{"formula": "molybdenum vanadium oxide Mo₂VO₆", "sg": "P4₂/mnm", "case": "(001)-oriented surface, 4.2 Å slab", "xc": "HISS", "remark": "doubtful: this k-mesh is coarse for a metal", "electron affinity [eV]": 3.85}
{"formula": "calcium zinc arsenide CaZnAs", "sg": "C2/m", "case": "(010)-oriented surface, 8.4 Å slab", "xc": "HSE06", "electron affinity [eV]": 2.53}
{"formula": "Pb6S2SeTe3", "sg": "C2/m", "case": "(010) surface, 19.7 Å film", "xc": "HSE06", "electron affinity [eV]": 3.88}
{"formula": "radium telluride (RaTe)", "sg": "Fm3̄m", "case": "(001)-oriented surface, 10.7 Å slab", "xc": "HSE06", "electron affinity [eV]": 2.07}
{"formula": "chalcopyrite CuGaSe2", "sg": "I-42d", "case": "(110) surface, 7.9 Å film", "xc": "PBEsol", "electron affinity [eV]": 4.07, "experimental value": "CuGaSe2 (I-42d): electron affinity = 4 eV"}
{"formula": "α-germanium monosulfide", "case": "2D slab, layer count 1", "xc": "PBE0@PBE", "electron affinity [eV]": 2.76, "experimental value": "GeS (Pnma): electron affinity = 4.11 eV (photoemission ionisation energy minus band gap)"}
{"formula": "strontium vanadium oxide SrV₃O₈", "sg": "C2/m", "case": "(100)-oriented surface, 8.6 Å slab", "xc": "HSE06", "electron affinity [eV]": 4.28}
{"formula": "ordered Mg₀.₂Cd₀.₂Hg₀.₆S(112̄0)", "sg": "R3m", "case": "6.2 Å slab", "xc": "HSE06", "electron affinity [eV]": 4.02}
{"formula": "TiVO4", "sg": "Pmma", "case": "(001) surface, 9.4 Å film", "xc": "HSE06", "remark": "doubtful", "electron affinity [eV]": 5.63}
{"formula": "silicon (Si)", "sg": "P2₁/m", "case": "(010)-oriented surface, H-capped slab of thickness 5.8 Å", "xc": "r2SCAN", "electron affinity [eV]": 2.87}
{"formula": "paramontroseite vanadium dioxide(100)", "case": "9.3 Å slab", "xc": "HSE06", "remark": "doubtful", "electron affinity [eV]": 6.70}
{"formula": "PtHf₂Se₃Te₃", "case": "2D slab", "xc": "optB86b-vdW", "electron affinity [eV]": 4.61}
{"formula": "CaYAgS3", "sg": "P21/m", "case": "(010) surface, 7.8 Å film", "xc": "PBEsol", "electron affinity [eV]": 3.40}
{"formula": "cadmium mercury oxide Cd₂HgO₃", "sg": "R3̄m", "case": "(112̄0)-oriented surface, 5.1 Å slab", "xc": "HISS+SOC", "electron affinity [eV]": 3.73}
{"formula": "MgZn2P2", "sg": "P-3m1", "case": "(11-20) surface, 9.8 Å film", "xc": "LAK", "electron affinity [eV]": 3.75}
{"formula": "TiRb₂Cl₄Br₂(101)", "sg": "I4/mmm", "case": "11.7 Å slab", "xc": "MGGAC", "electron affinity [eV]": 4.60}
{"formula": "Ag2PdF4", "case": "(010) film, about 9 Å thick (on the ordered crystal's own axes), with Cl for the outermost F", "xc": "LDA", "electron affinity [eV]": 5.04}
{"formula": "antimony oxysulfide (Sb₂OS₂)", "sg": "Cmc2₁", "case": "(110)-oriented surface, 7.4 Å slab", "xc": "HSEsol", "electron affinity [eV]": 3.51}
{"formula": "ordered In₀.₅Ga₀.₅Se", "sg": "Imm2", "case": "2D slab, 2 ML", "xc": "HSE06+D3", "electron affinity [eV]": 4.03}
{"formula": "ordered Mg₀.₂Hg₀.₈Se(100)", "sg": "I4̄m2", "case": "8.7 Å slab", "xc": "r2SCAN", "electron affinity [eV]": 4.66}
{"formula": "ordered ZnS₀.₅Te₀.₅(112̄0)", "sg": "R3m", "case": "8.1 Å slab", "xc": "r2SCAN", "electron affinity [eV]": 3.41}
{"formula": "Hf2CN4", "sg": "P-3m1", "case": "(10-11) surface, 11.3 Å film", "xc": "HSE06", "electron affinity [eV]": 2.43}
{"formula": "magnesium cadmium sulfide MgCd₂S₃", "sg": "Cmc2₁", "case": "(100)-oriented surface, 18.4 Å slab", "xc": "rVV10", "electron affinity [eV]": 4.48}
{"formula": "RbTiSe2", "sg": "C2/c", "case": "(001) surface, 11.0 Å film", "xc": "GAM", "electron affinity [eV]": 3.81}